First-principles data

(100)-oriented t-ZrO<sub>2</sub> surface, 5.4 Å film / PBEsol / calculated band gap: 2.59 eV; vs lab value: bulk ZrO2 (tetragonal, P42/nmc): band gap 5.8 eV
CdZnSSe [P3m1] / GLLB-SC / calculated band gap: 1.60 eV; vs lab value: Cd0.5Zn0.5S0.5Se0.5 (wurtzite, P63mc): band gap 2.43 eV (film, 300 K, optical transmission)
(11-20)-oriented GaBAs<sub>2</sub> surface [R3m], 14.9 Å film / HSE06@PBE / calculated band gap: 0.77 eV
ordered ZnSe<sub>0.75</sub>S<sub>0.25</sub> [P-43m] / r²SCAN / calculated band gap: 2.08 eV
(110)-oriented B2 MgY surface, 13.4 Å film / LDA / calculated band gap: 0.00 eV
intermetallic Ag<sub>3</sub>In [C2/m] / PBE / calculated band gap: 0.00 eV
(10-10)-oriented hexagonal CdTe surface, 4.0 Å film / PW91 / calculated band gap: 1.87 eV; vs lab value: CdTe (P63mc): band gap 1.47 eV (film, UV-Vis absorption)
HfZrTi2S8 [P1] / HSE06 / calculated band gap: 1.36 eV
cobalt silicide CoSi<sub>2</sub>, film, in (111) orientation,, about 12 Å thick, with V for the outermost Si / PBEsol / calculated band gap: 0.00 eV
(11-20)-oriented ordered In<sub>0.5</sub>Ga<sub>0.5</sub>N surface [R3m], 6.8 Å film / PW91 / calculated band gap: 0.86 eV; vs lab value: In0.5Ga0.5N (alloy, wurtzite, P63mc): band gap 1.75 eV (film, 295 K, optical absorption)
FeTeSe [Pmn2<sub>1</sub>] / MS2 / calculated band gap: 0.75 eV
Ni2GeSi [Pmn21], (100) surface, 6.8 Å film / AM05 / calculated band gap: 0.00 eV
(010)-oriented ZnCd<sub>2</sub>Hg<sub>3</sub>S<sub>3</sub>Te<sub>3</sub> surface [Cm], 6.5 Å film / PBEsol / calculated band gap: 0.98 eV
cesium potassium sulfide CsKS<sub>3</sub> [Cmc2<sub>1</sub>] / PBEsol / calculated band gap: 1.39 eV
rhodium selenide Rh<sub>3</sub>Se<sub>8</sub> [R-3] / PBEsol / calculated band gap: 0.00 eV
potassium thallium silver selenide KTlAg<sub>6</sub>Se<sub>4</sub> [Cm] / PBEsol / calculated band gap: 0.31 eV
WS2 [P63/mmc], sheet, 1 layer / HSE06@PBE / calculated band gap: 2.46 eV; vs lab value: WS2 (2H monolayer, P63/mmc): optical gap 2.02 eV (monolayer, film, 80 K, photoluminescence)
BiSb<sub>3</sub>O<sub>4</sub>Br<sub>4</sub> [I4mm] / PBE+D3(BJ) / calculated band gap: 1.56 eV
low cristobalite (SiO<sub>2</sub>), (100) slab, 5.0 Å film / PBE / calculated band gap: 5.58 eV; vs lab value: bulk SiO2 (phase not stated): band gap 9.0 eV (300 K)
cobalt ruthenium nickel silicide CoRuNi<sub>3</sub>Si<sub>10</sub> [Imm2] / AM05 / calculated band gap: 0.00 eV
Ba8Bi2AsP [Amm2] / PBE / calculated band gap: 0.00 eV
HgTe [F-43m], (110) surface, 7.0 Å film / HSE06 / calculated band gap: 1.33 eV; vs lab value: bulk HgTe (F-43m): band gap 0 eV (a semimetal, at an unstated temperature)
nickel tungsten oxide NiWO<sub>4</sub> [P2/c], (001) slab, 7.3 Å film / HSEsol (remark: not the ground state) / calculated band gap: 3.10 eV; vs lab value: bulk NiWO4 (monoclinic wolframite, P2/c): band gap 3.0 eV (powder, 300 K, optical absorption)
thortveitite-type Sc<sub>2</sub>Si<sub>2</sub>O<sub>7</sub> / PW91 / calculated band gap: 4.34 eV